MACE-MPA-0 (a learned potential that was trained on PBE), at its own relaxed structure and not DFT's run on NaClO₃ (sodium chlorate) (#198) finished: volume = 15.0 Å³/atom [experiment: volume 14.12 Å³/atom (diffraction)]
G0W0 from r²SCAN run on HgCr₂S₄ (mercury chromium sulfide) (#227), on the r2SCAN structure finished: calculated least direct gap = 1.28 eV [experiment: optical gap 1.4 eV (spinel, 298 K)]